Calculated properties

Compound  Symmetry  Case  Functional  Remark  Result  observed
ordered KI0.5Br1.5  C2/m  -  hybrid DFT (HSE06)  -  volume 43.8 Å³/atom  -
ScAgCuIn  F-43m  -  DFT (PBEsol)  -  density of states within about 0.2 eV of the Fermi level 0.381 states/eV per atom; mean Fermi velocity 5.987 10⁵ m/s; shear modulus (Hill average) 36.41 GPa; Young's modulus (Hill average) 97.92 GPa; elastic constant C11 124.2 GPa; elastic constant C12 95.45 GPa  -
K2NiF4-type dicalcium silicate  -  +2.4% axial strain in the [110] direction  r2SCAN+D4  -  calculated band gap 4.95 eV  -
In5GaP5As  P3m1  (11-20) plane strained biaxially by -1%  DFT (r2SCAN)  -  volume 24.9 Å³/atom  -
Hf2TiRh  P4/mmm  -  DFT (PBEsol)  -  elastic constant C13 116.0 GPa; elastic constant C33 188.2 GPa; elastic constant C44 71.97 GPa; Poisson's ratio (Hill average) 0.327; longitudinal speed of sound in a polycrystal 4.337 km/s; transverse speed of sound in a polycrystal 2.198 km/s  -
Cu2InAlTe4  I-4  -  HSE12  -  hole mass (harmonic mean over directions) 0.255 m_e; shear modulus (Hill average) 23.72 GPa; Young's modulus (Hill average) 61.40 GPa; elastic constant C11 69.93 GPa; elastic constant C12 38.75 GPa; elastic constant C13 39.84 GPa  -
Y4NO3  Pm-3m  -  TPSS  -  volume 14.0 Å³/atom  -
SrHfO3  R-3  -  DFT (r2SCAN)  doubtful  lattice thermal conductivity along the c axis at 300 K 6.006 W/(m K)  SrHfO3 (Pnma): thermal conductivity = 5.125 W/(m K) (polycrystal, 300 K)
Rb2AuBr  R3m  with the lattice vectors of Rb2AuI  mTASK  -  calculated smallest direct gap 5.528 eV  -
ScYAuAg  F-43m  -  PET-OMAD-S (machine-learned potential)  -  volume 20.8 Å³/atom  -
FeAlF5  Immm  -  DFT (r2SCAN)  without LO-TO splitting  top optical phonon 708 cm-1  -
Sr2Mg3CdIn2Sn2  C2  -  PET-OMAD-S (machine-learned potential)  -  transverse speed of sound in a polycrystal 2.084 km/s; elastic Debye temperature 230.0 K  -
PbN3Cl  P21/m  +0.8% axial strain in the [001] direction  DFT (PBEsol)  without LO-TO splitting  top optical phonon 2085 cm-1  -
Ni2CuSn  I4/mmm  -  SCAN  -  density of states within about 0.2 eV of the Fermi level 0.571 states/eV per atom; mean Fermi velocity 5.234 10⁵ m/s  -
RuNiGe2  Fm-3m  -  PET-OMat-S (machine-learned potential)  -  volume 13.8 Å³/atom  -
NiP (nickel monophosphide)  Cmcm  -  PBEsol+DMFT  -  largest lasting moment of a d shell in the paramagnet 0.021 μB; largest instantaneous moment of a d shell 1.009 μB; mass enhancement of the quasiparticles 1.143  -